We ran DFT-r2SCAN on orthorhombic Zr3Fe4Si4 (Immm) and found that its site magnetic moment (max.) is 2.22 Bohr magnetons, its volume magnetization μ_0M is 0.00 T, its absolute spin polarisation at the Fermi level is 0.00 % and its ferromagnetic stabilization energy relative to the lowest competing magnetic order is -24 meV per magnetic atom.
When triclinic BiW7(P2O7)8 (P-1) is calculated with r2SCAN+U (remark: the magnetic order is undecided), the site magnetic moment (max.) is 0.98 Bohr magnetons, the volume magnetization μ_0M is 0.10 T and the ferromagnetic stabilization energy relative to the lowest competing magnetic order is 0.0 meV per magnetic atom.
We ran DFT-r2SCAN on hexagonal Mn3Al9Ge (P63/mmc) (remark: the magnetic order is undecided) and found that its site magnetic moment (max.) is 2.27 Bohr magnetons, its volume magnetization μ_0M is 0.00 T, its absolute spin polarisation at the Fermi level is 0.00 % and its ferromagnetic stabilization energy relative to the lowest competing magnetic order is -4 meV per magnetic atom.
We ran DFT-r2SCAN on tetragonal ScIn (P4/mmm) and found that its site magnetic moment (max.) is 0.40 Bohr magnetons, its volume magnetization μ_0M is 0.00 T, its absolute spin polarisation at the Fermi level is 0.00 % and its ferromagnetic stabilization energy relative to the lowest competing magnetic order is -4 meV per magnetic atom.
When monoclinic Y3FeGe3 (C2/m) is calculated with DFT-r2SCAN, the site magnetic moment (max.) is 2.59 Bohr magnetons, the volume magnetization μ_0M is 0.00 T, the absolute spin polarisation at the Fermi level is 0.00 % and the ferromagnetic stabilization energy relative to the lowest competing magnetic order is -90 meV per magnetic atom.
We ran r2SCAN+rVV10 on monoclinic Ti7Sn4 (C2/m) (remark: the magnetic order is undecided) and found that its site magnetic moment (max.) is 1.23 Bohr magnetons, its volume magnetization μ_0M is 0.06 T and its absolute spin polarisation at the Fermi level is 3 %.
We ran DFT-r2SCAN on hexagonal ScCo6As4 (P-6m2) and found that its site magnetic moment (max.) is 1.04 Bohr magnetons, its volume magnetization μ_0M is 0.00 T, its absolute spin polarisation at the Fermi level is 0.00 % and its ferromagnetic stabilization energy relative to the lowest competing magnetic order is -11 meV per magnetic atom.
When cubic WMn3Ni12 (Im-3m) is calculated with DFT-r2SCAN, the site magnetic moment (max.) is 3.67 Bohr magnetons, the volume magnetization μ_0M is 1.07 T, the absolute spin polarisation at the Fermi level is 36 % and the ferromagnetic stabilization energy relative to the lowest competing magnetic order is 39 meV per magnetic atom.
When hexagonal Gd2Hg (P63/mmc) is calculated with r2SCAN+rVV10, the site magnetic moment (max.) is 7.51 Bohr magnetons, the volume magnetization μ_0M is 0.00 T, the absolute spin polarisation at the Fermi level is 0.00 % and the ferromagnetic stabilization energy relative to the lowest competing magnetic order is -30.8 meV per magnetic atom.
We ran DFT-r2SCAN on CrSb2 (Pnnm) and found that its site magnetic moment (max.) is 3.10 Bohr magnetons, its volume magnetization μ_0M is 0.00 T, its absolute spin polarisation at the Fermi level is 0.00 % and its ferromagnetic stabilization energy relative to the lowest competing magnetic order is -71 meV per magnetic atom. As measured, CrSb2 (Pnnm) has an ordered moment of 1.94 μB (marcasite, for Cr, neutron diffraction). As measured, CrSb2 (I4/mcm) has a saturation moment per atom of 0.4 μB (saturation moment).
When monoclinic Fe13Co2 (C2/m) is calculated with DFT-r2SCAN, the site magnetic moment (max.) is 2.86 Bohr magnetons, the volume magnetization μ_0M is 2.54 T, the absolute spin polarisation at the Fermi level is 63 % and the ferromagnetic stabilization energy relative to the lowest competing magnetic order is 106 meV per magnetic atom.
We ran DFT-r2SCAN on trigonal Sc2N (P-3m1) and found that its site magnetic moment (max.) is 0.19 Bohr magnetons, its volume magnetization μ_0M is 0.00 T, its absolute spin polarisation at the Fermi level is 0.00 % and its ferromagnetic stabilization energy relative to the lowest competing magnetic order is -32 meV per magnetic atom.
When Gadox (Gd2O2S) is calculated with r2SCAN+rVV10, the site magnetic moment (max.) is 6.86 Bohr magnetons, the volume magnetization μ_0M is 0.00 T and the ferromagnetic stabilization energy relative to the lowest competing magnetic order is -6 meV per magnetic atom. In experiments on it, the ordered moment is 6.78 μB (powder, for Gd, 1.8 K, magnetisation plateau above 12 T).
We ran DFT-r2SCAN on monoclinic K3B5PO11(OH)2 (P2/c) (remark: the magnetic order is undecided) and found that its site magnetic moment (max.) is 0.24 Bohr magnetons, its volume magnetization μ_0M is 0.04 T, its absolute spin polarisation at the Fermi level is 100 % and its ferromagnetic stabilization energy relative to the lowest competing magnetic order is 0.0 meV per magnetic atom.
We ran DFT-r2SCAN on rhombohedral Tm3S2 (R-3m) (remark: 4f moments left out) and found that its site magnetic moment (max.) is 0.12 Bohr magnetons, its volume magnetization μ_0M is 0.08 T, its absolute spin polarisation at the Fermi level is 36 % and its ferromagnetic stabilization energy relative to the lowest competing magnetic order is 8 meV per magnetic atom.
We ran DFT-r2SCAN on hexagonal VS (P63/mmc) and found that its site magnetic moment (max.) is 2.22 Bohr magnetons, its volume magnetization μ_0M is 0.00 T and its ferromagnetic stabilization energy relative to the lowest competing magnetic order is -354 meV per magnetic atom.
We ran r2SCAN+rVV10 on cubic Rh2CuSb (Fm-3m) and found that its site magnetic moment (max.) is 0.10 Bohr magnetons, its volume magnetization μ_0M is 0.04 T and its absolute spin polarisation at the Fermi level is 28 %.
When SrLa17Sc6O36 (P1) is calculated with DFT-HSE06 (remark: the magnetic order is undecided), the site magnetic moment (max.) is 0.46 Bohr magnetons and the volume magnetization μ_0M is 0.01 T.
We ran r2SCANh on Ti15WS32 (R-3m) (remark: the magnetic order is undecided) and found that its site magnetic moment (max.) is 0.51 Bohr magnetons and its volume magnetization μ_0M is 0.01 T.
When triclinic TaIn31Sn16S16 (P1) is calculated with r2SCAN+rVV10, the site magnetic moment (max.) is 0.80 Bohr magnetons and the volume magnetization μ_0M is 0.00 T.
When tetragonal VMoO5 (P4/n) is calculated with r2SCAN+U+rVV10, the site magnetic moment (max.) is 0.67 Bohr magnetons, the volume magnetization μ_0M is 0.00 T and the ferromagnetic stabilization energy relative to the lowest competing magnetic order is -8 meV per magnetic atom. As measured, it has an ordered moment of 0.41 μB (for V, 2 K, neutron powder diffraction).
We ran r2SCAN+rVV10 on GdAg3Te3 (R-3) and found that its site magnetic moment (max.) is 7.02 Bohr magnetons, its volume magnetization μ_0M is 0.00 T and its ferromagnetic stabilization energy relative to the lowest competing magnetic order is -2 meV per magnetic atom.
We ran DFT-r2SCAN on orthorhombic NiPt3Ga (Cmcm) and found that its site magnetic moment (max.) is 0.87 Bohr magnetons, its volume magnetization μ_0M is 0.20 T, its absolute spin polarisation at the Fermi level is 34 % and its ferromagnetic stabilization energy relative to the lowest competing magnetic order is 10 meV per magnetic atom.
We ran r2SCAN+U+rVV10 on rhombohedral YCr(BO3)2 (R-3) (remark: the magnetic order is undecided) and found that its site magnetic moment (max.) is 2.47 Bohr magnetons, its volume magnetization μ_0M is 0.35 T and its ferromagnetic stabilization energy relative to the lowest competing magnetic order is 0.0 meV per magnetic atom.
We ran DFT-r2SCAN on ThFe5Al7 (Imm2) and found that its site magnetic moment (max.) is 2.66 Bohr magnetons, its volume magnetization μ_0M is 0.00 T, its absolute spin polarisation at the Fermi level is 0.00 % and its ferromagnetic stabilization energy relative to the lowest competing magnetic order is -9 meV per magnetic atom.
We ran DFT-r2SCAN on rhombohedral Sr2Ir3O8 (R-3m) (remark: the magnetic order is undecided) and found that its site magnetic moment (max.) is 0.12 Bohr magnetons, its volume magnetization μ_0M is 0.06 T and its absolute spin polarisation at the Fermi level is 67 %.
We ran r2SCAN+rVV10 on monoclinic FeVTe3 (P21/m) and found that its site magnetic moment (max.) is 3.04 Bohr magnetons, its volume magnetization μ_0M is 0.00 T and its absolute spin polarisation at the Fermi level is 0.00 %.
When tetragonal LaCoGeN (P4/nmm) is calculated with DFT-r2SCAN (remark: the magnetic order is undecided), the site magnetic moment (max.) is 0.48 Bohr magnetons, the volume magnetization μ_0M is 0.08 T, the absolute spin polarisation at the Fermi level is 47 % and the ferromagnetic stabilization energy relative to the lowest competing magnetic order is 2 meV per magnetic atom.
When hexagonal BiSc6S4 (P63/mmc) is calculated with r2SCAN+rVV10 (remark: the magnetic order is undecided), the site magnetic moment (max.) is 0.14 Bohr magnetons, the volume magnetization μ_0M is 0.04 T, the absolute spin polarisation at the Fermi level is 14 % and the ferromagnetic stabilization energy relative to the lowest competing magnetic order is -1 meV per magnetic atom.
When monoclinic Y5Zn2 (C2/c) is calculated with DFT-r2SCAN (remark: the magnetic order is undecided), the site magnetic moment (max.) is 0.06 Bohr magnetons, the volume magnetization μ_0M is 0.04 T, the absolute spin polarisation at the Fermi level is 38 % and the ferromagnetic stabilization energy relative to the lowest competing magnetic order is 1 meV per magnetic atom.
We ran DFT-r2SCAN on hexagonal Zr4GaN2 (P63/mmc) (remark: the magnetic order is undecided) and found that its site magnetic moment (max.) is 0.10 Bohr magnetons, its volume magnetization μ_0M is 0.06 T, its absolute spin polarisation at the Fermi level is 0.00 % and its ferromagnetic stabilization energy relative to the lowest competing magnetic order is 4 meV per magnetic atom.
When orthorhombic LiMnO2 (Pmmn) is calculated with r2SCAN+U, the site magnetic moment (max.) is 3.27 Bohr magnetons, the volume magnetization μ_0M is 0.00 T and the ferromagnetic stabilization energy relative to the lowest competing magnetic order is -93 meV per magnetic atom. Experiment gives it an ordered moment of 3.69 μB (for Mn, 11 K, neutron powder diffraction).